Calculated properties

| Crystal | Space group | Case | Functional | V/N [Å³/atom] | experiment |
|---|---|---|---|---|---|
| In2Na2S3Te | C2, No. 5 | - | AM05 | 29 | - |
| Al4RhScSn | P4/mmm, No. 123 | +0.5% biaxial strain in the (100) plane | HSE | 18 | - |
| tetragonal Si2Y | - | +3.6% biaxial strain in the (001) plane | r2SCAN+D3(BJ) | 19 | unstrained Si2Y (P6/mmm): volume 17.53 Å³/atom (diffraction) |
| Hf3Nb2O10 | R-3m | - | r²SCAN | 10 | - |
| Fe2NiPdSn4Ta4 | I-4, No. 82 | - | MACE-MPA-0 (machine-learned potential) | 18 | - |
| AgBiCl6Cs2 double perovskite | Fm-3m, No. 225 | -0.75% biaxial strain in the (001) plane | r²SCAN | 31 | unstrained AgBiCl6Cs2 (Fm-3m): volume 31.43 Å³/atom (293 K, diffraction) |
| C2TaV2 | C2/c, No. 15 | - | r²SCAN | 11 | - |
| L10 FeNi | - | +2.4% uniaxial strain along [001] | GGA-PBEsol | 11 | unstrained FeNi (P4/mmm): volume 11.49 Å³/atom (diffraction) |
| C2SiTi3 | P6_3/mmc, No. 194 | +2% biaxial strain in the (10-10) plane | r²SCAN | 12 | unstrained C2SiTi3 (P63/mmc): volume 11.96 Å³/atom (diffraction) |
| Al7As2PSb4 | R3m, No. 160 | at 4 GPa | HSE | 25 | - |
| In2Al2BP5 | Cm | -1.2% biaxial strain in the (010) plane | HSE | 20 | - |
| RbAuS2 | Cmcm | - | GGA-PBEsol | 34 | - |
| monoclinic NaSbS2 | C2/c | started as C2/c | SevenNet-0 (machine-learned potential) | 25 | NaSbS2 (P-1): volume 23.95 Å³/atom (diffraction) |
| HfTi2N2 | Immm | - | r2SCAN+SOC | 12 | - |
| Pd7Hg | Fm-3m | - | OFR2 | 15 | - |
| Cr3Rh4 | I4/mmm, No. 139 | -3% biaxial strain in the (001) plane | r²SCAN | 12 | - |